Calculated properties

## Ag6O2ClBr (P4/mmm)
GGA-PBE results
volume: 19 Å³ per atom

## rhombohedral Nb2WMo2 intermetallic (#166), (0001)-plane biaxial strain: -2%
PET-OMAD-S (machine-learned potential) results
volume: 16 Å³ per atom

## cubic TiGe (titanium germanide) (#225)
LDA results
remark: without LO-TO splitting
highest zone-center phonon: 310 cm⁻¹

## HfZr2N3 (P-3m1), +1% uniaxial strain along [11-20], other dimensions held
PET-OMat-S (machine-learned potential) results
energy relative to the unstrained cell: 1.660 meV/atom
uniaxial stress, positive in tension: 4.342 GPa

## cubic TiNiAl2 intermetallic (#225)
LDA results
magnetic moment: 0.0 μB per atom

## TaN (P-62m)
GGA-PBE results
theoretical band gap: 0.0 eV
lab value: band gap 0 eV (ε, hexagonal, a metal, no gap)

## tetragonal ordered Hf0.5Zr0.5SiO4 (#119), under uniaxial strain of +1.2% in the [100] direction
GGA-PBE results
static dielectric constant: 13

## trigonal CdZn2Sn3S3Se3 (#157)
RPBE results
remark: doubtful
hole mass (harmonic mean over directions): 0.424 m_e

## trigonal ordered Ga0.75Al0.25N (#156), under uniaxial strain of -1.6% in the [0001] direction
PBE0@PBE results
theoretical band gap: 4.4 eV
lab value: Ga0.75Al0.25N (alloy, P63mc): band gap 3.95 eV (film, 106 nm, 300 K, spectroscopic ellipsometry)

## cubic BiHfBaNaO6 (#216), under uniaxial strain of -2.25% in the [110] direction
GGA-PBE results
energy relative to the unstrained cell: 4.612 meV/atom
uniaxial stress, positive in tension: -4.419 GPa

## trigonal ordered Cd0.125Zn0.875S0.75Te0.25 (#156), (11-20)-plane biaxial strain: +1.5%
GGA-PBEsol results
energy relative to the unstrained cell: 3.255 meV/atom
mean in-plane stress, positive in tension: 1.665 GPa

## Ge2SSe (Pmn21)
rev-vdW-DF2 results
remark: doubtful
hole mass (harmonic mean over directions): 0.457 m_e

## rhombohedral ordered Si2.5Ge0.5C2 (#160)
GGA-PBEsol results
remark: doubtful
density of states within about 0.2 eV of the Fermi level: 0.127 states/eV per atom

## CdZn2S3 (P3m1), +2.4% biaxial strain in the (0001) plane, other dimensions held
GGA-PBE results
static dielectric constant: 11

## germanium(II) selenide (GeSe), 2D form, biaxially strained in plane by +1.5%
AM05 results
remark: without LO-TO splitting
highest zone-center phonon: 242 cm⁻¹

## Nb3GeO8 (P4/mmm)
MACE-MPA-0 (machine-learned potential) results
lowest optical phonon at the zone centre (negative if imaginary): -192.1 cm⁻¹

## tetragonal ordered Zr0.5Ti0.5S2 (#115)
LDA results
formation energy: -1.4 eV per atom

## Re2FeCu (Pmm2), -2.4% uniaxial strain along [001]
GGA-PBE results
volume: 13 Å³ per atom

## RbHg2AsSe (I-4m2)
PET-OMAD-S+D3(BJ) (machine-learned potential) results
lowest optical phonon at the zone centre (negative if imaginary): -39.17 cm⁻¹

## Mo3ReS8 (P-6m2), at 1.5 GPa
r2SCAN+D3(BJ) results
volume: 17 Å³ per atom

## TaNb2C3 (R32)
SCAN results
density of states within about 0.2 eV of the Fermi level: 0.758 states/eV per atom

## wurtzite boron monophosphide
GGA-PBE results
energy relative to the zinc blende structure: 11.00 meV/atom

## trigonal Mg3SSeTe (#156)
LDA results
theoretical smallest direct gap: 1.220 eV

## trigonal In2Ga3AlSb6 (indium gallium aluminum antimonide) (#156)
GGA-PBEsol results
formation energy: -0.1 eV per atom